Task: estimate the r²SCAN+SOC result for the (100) surface of YAuCuSi2 in I-4m2 (8.1 Å film) (remark: doubtful: it includes the strain energy of another functional's geometry).
Answer: surface formation energy 1.53 J/m2

Task: estimate the hybrid DFT (HSE06) result for an arsenic dopant on a tellurium site in monoclinic Cu2CdSiS2Te2 in C2 (substituted fraction x = 1/8) (remark: doubtful: it includes the strain energy of another functional's geometry).
Answer: energy of substitution 1.24 eV

Q: What does MACE-MPA-0 (machine-learned potential) give for a gallium dopant on a titanium site in orthorhombic ZrTi2N4 in Cmcm (substituted fraction x = 1/12)?
A: The energy of substitution is 4.24 eV.

Q: What does DFT (r2SCAN) give for monoclinic NiAuTe4 in P2/m?
A: The unit-cell parameter a is 5.344 angstrom, the unit cell dimension b is 3.999 angstrom, the lattice constant c is 7.375 angstrom, the density is 8.070 g/cm³, the average nearest-neighbor distance is 2.630 angstrom and the mean Au–neighbor distance (6 nearest neighbors) is 2.880 angstrom.

Q: What does rev-vdW-DF2 give for a (11-20)-oriented surface of rhombohedral CaAu2Al in R-3m (slab thickness = 8.9 Å) (remark: doubtful: it includes the strain energy of another functional's geometry)?
A: The surface formation energy is 1.10 J/m2.

Task: estimate the MACE-MPA-0 (machine-learned potential) result for triclinic Zn3CoTe4O12 in P-1.
Answer: atomic volume 12.7 Å³ per atom

Task: estimate the hybrid DFT (HSE06) result for an arsenic dopant on a germanium site (site 7 of 7) in monoclinic Pt5Ni3Ge7Si in Pm (substituted fraction x = 1/21).
Answer: density of states within about 0.4 eV of the Fermi energy 0.234 states/eV per atom

Q: What does hybrid DFT (HSE06) give for a (010)-oriented surface of monoclinic In2AlF6 in C2/m (slab thickness = 7.2 Å)?
A: The density of states within about 0.2 eV of the Fermi energy is 0.047 states/eV per atom.

Q: What does DFT-PBEsol give for a neutral calcium antisite on the platinum site (4-fold site) in tetragonal Ca2Pt3CuGa4 in P-4m2 (30-atom simulation cell, with respect to the elemental phases)?
A: The formation energy is 2.29 eV.

Q: What does PET-OMat-S+D3(BJ) (machine-learned potential) give for a neutral cadmium antisite on the magnesium site in rhombohedral Mg2CdZn2O5 in R-3m (40-atom simulation cell, with respect to the elemental phases)?
A: The formation energy is 4.12 eV.

Task: estimate the hybrid DFT (HSE06) result for an oxygen dopant on a nitrogen site (site 4 of 4) in monoclinic TaNb6C3N4 in Cm (substituted fraction x = 1/12).
Answer: density of states within about 0.4 eV of the Fermi energy 0.365 states/eV per atom

Task: estimate the hybrid DFT (HSE06) result for a (100)-oriented surface of tetragonal Zr2PtSi2 in P4/mbm (slab thickness = 9.5 Å) (remark: doubtful: it includes the strain energy of another functional's geometry).
Answer: surface formation energy 2.07 J/m2

Task: estimate the DFT (r2SCAN) result for monoclinic MgCdZnSe3 in Cm.
Answer: unit-cell parameter a 13.87 angstrom, unit cell dimension b 4.167 angstrom and lattice constant c 5.931 angstrom

Task: estimate the hybrid DFT (HSE06) result for cubic HfB12 in Fm-3m (remark: doubtful: it includes the strain energy of another functional's geometry).
Answer: formation enthalpy -0.19 eV atom⁻¹

Q: What does r²SCAN+rVV10 give for a (110)-oriented surface of monoclinic Co2V2O7 in C2/m (slab thickness = 9.8 Å)?
A: The largest on-site spin moment is 2.655 μ_B.

Q: What does hybrid DFT (HSE06) give for cubic Mg2SiO4 in Fd-3m?
A: The calculated maximum bandgap in the neighbourhood of the Fermi energy is 6.994 eV and the calculated energy gap between occupied and unoccupied states is 6.994 eV.
As measured, Mg2SiO4 (forsterite, Pnma) has a band gap of 8.4 eV (single crystal).

Q: What does HSEsol give for a (010)-oriented surface of orthorhombic BaCaO2 in Pnma (slab thickness = 3.7 Å)?
A: The calculated band gap is 2.35 eV.

Q: What does PET-OMat-S+D3(BJ) (machine-learned potential) give for a sheet of RhPCl2 in P3m1 (3 layers)?
A: The cleavage energy is 0.20 J/m2.

Q: What does PET-OMAD-S (machine-learned potential) give for MgZrPtPd in F-43m?
A: The formation enthalpy is -0.86 eV atom⁻¹.

Q: What does r²SCAN0 give for monoclinic Cd2Al8As7PS2 in Pm?
A: The median photon energy hν for optical transitions is 6.344 eV.

Task: estimate the DFT (r2SCAN) result for a neutral silicon monovacancy (site 1 of 3) in trigonal Ta2TiSi3C6 in P3m1 (36-site supercell).
Answer: density of states within about 0.4 eV of the Fermi energy 0.357 states/eV per atom

Task: estimate the DFT (r2SCAN) result for a (11-20)-oriented surface of hexagonal VCoSi in P6_3mc (slab thickness = 5.8 Å).
Answer: work function Φ 4.88 eV

Task: estimate the DFT (r2SCAN) result for tetragonal LiAlSe2 in I-42d.
Answer: calculated band gap 3.52 eV
When LiAlSe2 (Pna21) is measured, the band gap is 3.6 eV (powder, optical band gap).

Task: estimate the DSH result for fergusonite LaNbO4.
Answer: calculated maximum bandgap in the neighbourhood of the Fermi energy 6.269 eV and calculated energy gap between occupied and unoccupied states 6.269 eV
Experiment gives LaNbO4 (C2/c) a band gap of 4.35 eV (monoclinic fergusonite, powder, UV-vis diffuse reflectance).

Task: estimate the hybrid DFT (HSE06) result for a neutral oxygen monovacancy (site 1 of 4) in triclinic AlSeO4F in P-1 (28-atom simulation cell, with respect to the elemental phases) (remark: doubtful: it includes the strain energy of another functional's geometry).
Answer: formation energy 1.02 eV

Task: estimate the DFT (r2SCAN) result for a neutral indium interstitial in tetragonal ZrPtIn5 in P4/mmm (28-site supercell).
Answer: maximum atomic displacement in the host lattice 0.193 angstrom

Q: What does DFT (r2SCAN) give for a nitrogen dopant on a silicon site in cubic BaSi2 (N doping level: 3.12%)?
A: The calculated energy gap between occupied and unoccupied states is 0.000 eV.

Task: estimate the hybrid DFT (HSE06) result for a neutral Ti vacancy (next to 12 Ti) in Ti3Cu in P4/mmm (32-atom cell, Cu-rich) (remark: doubtful: it includes the strain energy of another functional's geometry).
Answer: formation energy 3.75 eV

Task: estimate the DFT (r2SCAN) result for monoclinic Sn2GeSi in Pm.
Answer: unit-cell parameter a 7.437 angstrom, unit cell dimension b 4.289 angstrom and lattice constant c 10.52 angstrom

Q: What does hybrid DFT (HSE06) give for a (110)-oriented surface of cubic YPd2Sn in Fm-3m (slab thickness = 4.7 Å)?
A: The work function Φ is 3.22 eV.

Task: estimate the TM result for tetragonal SbVO4 in I4_1/a.
Answer: calculated band gap 1.05 eV

Q: What does DFT-PBEsol give for tetragonal Na5BrI4 in I4/mmm?
A: The formation enthalpy is -1.46 eV atom⁻¹.